Computed values

* aluminum orthotantalate (AlTaO4) (Pbcn, no. 60): Boltzmann equation in the hybrid HSE06 relative weight of the Wigner coherence term in κ_lat at 300 K (BTE with the HSE06 hybrid functional) 5.73 %, κph anisotropy ratio (max/min, 300 K, HSE06-BTE) 1.99, lattice thermal conductivity along the least conductive direction at 300 K (BTE, HSE06) 6.97 W/mK, average phonon broadening relative to mode frequency at 300 K from the BTE with the HSE06 hybrid functional 1.26 %, average lattice thermal conductivity at 300 K (HSE06) 11.1 W/mK; vs experiment: AlTaO4 (C2/m): thermal conductivity = 3.9 W/(m K) (polycrystal, 94.5% dense, 298 K, laser flash with DSC heat capacity)